Computed values

Compound	Space group	Case	measured	Functional	Result
CuHgTeBr	Pmma	(0 0 1) surface plane	-	r2SCAN	surface energy per unit area 0.13 J m⁻²
Mn2Pd	Immm	double counting: fixed, kelvin: 1000	-	r2SCAN+DMFT at 1000 K with a fixed double counting, paramagnetic	gap in the paramagnetic DMFT spectral function 0.0 eV; largest long-lived local moment of the paramagnet along a single axis from dynamical mean-field theory 3.65 μB; largest equal-time local moment along one axis in DMFT 3.79 μB
α-diarsenic tritelluride	-	-	bulk modulus = 24 GPa (powder, high-pressure X-ray diffraction)	r2SCAN+D4	bulk modulus K 24 GPa
ScCoGe	I4/mmm	-	-	r2SCAN	volume per atom 16.1 Å^3/atom